Measurements on Zr3Hg (Pm-3n) find a volume of 21.48 Å³/atom (diffraction). At the GGA-PBEsol level, cubic intermetallic Zr3Hg (space group Pm-3m) shows a volume of 21 Å³ per atom. At the r²SCAN level, rhombohedral YThP2 (yttrium thorium phosphide) (space group R-3m) shows a volume of 24 Å³ per atom. At the r²SCAN level, triclinic SrVO3(OH) (space group P1) shows a volume of 13 Å³ per atom. At the GGA-PBE level, tetragonal BaNi2P2 (barium nickel phosphide) (space group I4/mmm) shows a volume of 19 Å³ per atom. According to r²SCAN, orthorhombic RbOH (space group Pnma) has a volume of 17 Å³ per atom. According to r²SCAN, tetragonal intermetallic VNi2Pd4Pt3 (space group P4/mmm) has a volume of 14 Å³ per atom. According to r²SCAN, orthorhombic intermetallic CuAl6 (space group Cmcm) has a volume of 16 Å³ per atom. According to r2SCAN+rVV10, hexagonal LuHSe (space group P-6m2) has a volume of 15 Å³ per atom. When ScNiSn (Pnma) is measured, the volume is 18.03 Å³/atom (diffraction). According to r²SCAN, cubic intermetallic ScNiSn (space group F-43m) has a volume of 19 Å³ per atom. At the r2SCAN+rVV10 level, rhombohedral CsTaB6O12 (space group R-3) shows a volume of 12 Å³ per atom. At the GGA-PBE level, Ca3Ni5In (space group P-3m1) shows a volume of 17 Å³ per atom. At the r2SCAN+rVV10 level, tetragonal YAuTe2 (yttrium gold telluride) (space group P-421m) shows a volume of 28 Å³ per atom.